- Cl1 Na1: PET-OMAD-S (machine-learned potential) cell volume per atom 22.1 Å³/atom [experimental value: volume = 22.43 Å³/atom (diffraction)]
- Cu3 Ta1 Ti4 (space group P4/mmm): DFT (PBEsol) cell volume per atom 14.6 Å³/atom
- Pb4 Sn1 Te5 (space group R-3m): r2SCAN meta-GGA cell volume per atom 34.4 Å³/atom
- Cu4 O1 Se1 (space group P-43m): r2SCAN meta-GGA cell volume per atom 17.3 Å³/atom
- Al2 Cu1 Ir1 (space group P63mc): TM cell volume per atom 14.3 Å³/atom
- GaAl2Sb3 (space group C2221): PET-OMAD-S (machine-learned potential) cell volume per atom 28.9 Å³/atom
- Ga1 Y2 Zn1 (space group Immm): SevenNet-l3i5 (machine-learned potential) cell volume per atom 23.0 Å³/atom
- CaAgBiO4 (space group I-4): B1WC (remark: doubtful: it relaxed to a cell whose proportions differ from the given one's by over 8%) cell volume per atom 20.2 Å³/atom